Simulation summary

When a free-standing 2D crystal of MoSe2 (molybdenum diselenide) [P21/m, monoclinic] (3-layer) is calculated with r²SCAN+D3(BJ), the workfunction is 5.4 eV. As measured, MoSe2 (hexagonal monolayer, P63/mmc) has a work function of 4.27 eV (monolayer, 300 K, UPS secondary electron onset).
We ran DFT-r2SCAN on DyTaO4 [P2/c] (remark: not the ground state) and found that its mean atomic volume is 12 Å^3/atom. Experimentally, it has a volume of 12.36 Å³/atom (diffraction).
When a neutral Ge-on-I antisite (site 2 of 2) in TlGeI3 [Cmcm] (30-atom cell) is calculated with DFT-r2SCAN, the mean outward relaxation of the nearest neighbours around the defect is -0.195 angstrom and the maximum host-atom displacement is 0.845 angstrom.
We ran PBEsol+D3(BJ) on SnGe2SiO8 [Cmm2] (remark: doubtful: it includes the strain energy of another functional's geometry) and found that its ΔHf is -2.0 eV atom⁻¹.
We ran MACE-MPA-0 (machine-learned potential) on a neutral gallium-on-antimony antisite defect in GaAlSb2 [C2/m, monoclinic] (32-site supercell, all Δμ = 0 relative to the elemental phases) and found that its E_form is 0.0 eV.
When the (110) surface of chalcopyrite AgGaS2 [I-42d] (4.0 Å film) is calculated with DFT-PBE, the computed energy band gap is 2.5 eV. When bulk AgGaS2 (I-42d) is measured, the band gap is 2.73 eV (direct).
We ran DFT (LDA) on CdHg2Zn2Te5 [Cm, monoclinic] and found that its cell length a is 14.61 angstrom, its unit-cell parameter b is 4.414 angstrom and its c-axis lattice parameter is 10.84 angstrom.
When TaNbCN [Pmm2, orthorhombic] is calculated with PET-MAD-S 1.6 (machine-learned potential), the Hill-averaged shear modulus GH is 161.2 GPa, the Hill-averaged Young's modulus is 400.2 GPa and the Hill-averaged Poisson ratio is 0.241.
When a neutral indium-on-lanthanum antisite defect in LaCu2In [Fm-3m, cubic] (32-atom simulation cell) is calculated with DFT-r2SCAN, the electronic density of states near the Fermi level (within about 0.4 eV) is 0.411 states/eV per atom.
When a neutral hafnium vacancy in MgHf [R-3m, rhombohedral] (32-atom supercell, Hf-rich conditions) is calculated with AM05 (remark: doubtful: it includes the strain energy of another functional's geometry), the E_form is 2.3 eV.
We ran PET-OMat-S (machine-learned potential) on PtNiAlAs [Pmn21] and found that its B0 is 131 GPa.
When the (11-20) facet of Li2TaNbO6 [R-3, rhombohedral] (thickness t = 7.8 Å) is calculated with revPBE (remark: doubtful: it includes the strain energy of another functional's geometry), the E_surf is 1.0 J/m².
When Hf3ZrSSe7 [Cm, monoclinic] is calculated with PET-MAD-S 1.6+D3(BJ) (machine-learned potential), the ΔHf is -1.6 eV atom⁻¹.
When Pb2Sn4Se3Te3 [P2/m, monoclinic] is calculated with SevenNet-0 (machine-learned potential), the ΔHf is -0.4 eV atom⁻¹.
When the (110) facet of Fe2Ni [Cmme, orthorhombic] (thickness t = 5.8 Å) is calculated with DFT-r2SCAN (remark: doubtful: the cell's symmetry or starting geometry may have kept it from a lower structure), the workfunction is 4.2 eV.
When the (010) facet of BaSrCuO3 [Imm2, orthorhombic] (thickness t = 6.0 Å) is calculated with DFT-PBE, the E_surf is 1.0 J/m².
When the (10-10) facet of cinnabar-type mercury telluride (thickness t = 9.6 Å) is calculated with DFT-PBE, the average nearest-neighbor distance is 2.734 angstrom, the separation of the film's two opposite outermost atomic planes is 9.105 angstrom and the shortest interatomic contact is 2.686 angstrom.
We ran DFT-PBE on the (010) facet of Sc2InAlN4 [C2/m, monoclinic] (thickness t = 7.9 Å) and found that its average nearest-neighbor distance is 2.056 angstrom, its separation of the film's two opposite outermost atomic planes is 6.374 angstrom and its shortest interatomic contact is 1.899 angstrom.
When the (11-20) facet of Sn3SeTe2 [P-3m1, trigonal] (thickness t = 6.6 Å) is calculated with PET-OMat-S (machine-learned potential), the E_surf is 0.4 J/m².
We ran DFT-PBEsol on HfSiC2 [P3m1, trigonal] and found that its mean atomic volume is 13 Å^3/atom.
We ran rev-vdW-DF2 on the (100) facet of TiNbP2 [Imm2, orthorhombic] (thickness t = 5.0 Å) and found that its workfunction is 4.4 eV.
We ran LDA+U on the (100) facet of Sr2ZrTiO6 [I4/m, tetragonal] (thickness t = 8.4 Å) and found that its CBM depth below vacuum is 2.8 eV.
When α-cobalt [P63/mmc, hexagonal] is calculated with DFT-PBE, the electronic density of states near the Fermi level (within about 0.4 eV) is 0.974 states/eV per atom, the spin polarization near EF is -49.54 % and the max. atomic spin moment ms is 1.561 μ_B. Experimentally, it has an ordered moment of 1.71 μB (powder, for Co).
We ran PET-OMAD-S (machine-learned potential) on InSn3 [I4/mmm, tetragonal] and found that its mean atomic volume is 26 Å^3/atom.